First-principles data

| crystal | space group | case | measured | method | volume [Å³ per atom] |
|---|---|---|---|---|---|
| ScSi₃ | I4/mmm | - | - | DFT (r2SCAN) | 18.0 |
| Pt2TeSe4 | P-1 | - | - | r²SCAN+rVV10 | 22.8 |
| ScC3N5 | Imm2 | - | - | r²SCAN+rVV10 | 12.0 |
| TaMn₇Ni₈As₈ | F-43m | - | - | DFT (r2SCAN) | 14.9 |
| PtVO₂ | C2/m | - | - | r²SCAN+U | 12.1 |
| Sn₅C | P-3m1 | - | - | DFT (r2SCAN) | 32.5 |
| Ca₃Zn₂O₅ | Pmn2₁ | - | - | DFT (r2SCAN) | 13.0 |
| NbMoSn4 | P6222 | no spin | - | DFT (r2SCAN) | 21.6 |
| CuMg₃SbF₅ | P2₁ | - | - | r²SCAN+rVV10 | 13.1 |
| Y2ZnGeO6 | Ibca | - | - | DFT (r2SCAN) | 12.3 |
| VMoF₈ | P2₁ | - | - | HSE06+D3 | 14.2 |
| BaTi(BO₃)₂ | P6₃/m | - | BaTi(BO3)2 (R-3): volume 11.92 Å³/atom (diffraction) | r²SCAN+rVV10 | 11.9 |
| YIn4N5 | Cmc21 | - | - | DFT (r2SCAN) | 16.1 |
| MnRuO₃(SO₄) | P-1 | - | - | r²SCAN+U+rVV10 | 11.6 |
| ludwigite (Mg₂FeO₂(BO₃)) | - | - | - | r²SCAN+U | 9.5 |
| W2Mo2Mn3 | P6/mmm | - | - | DFT (PBEsol) | 13.3 |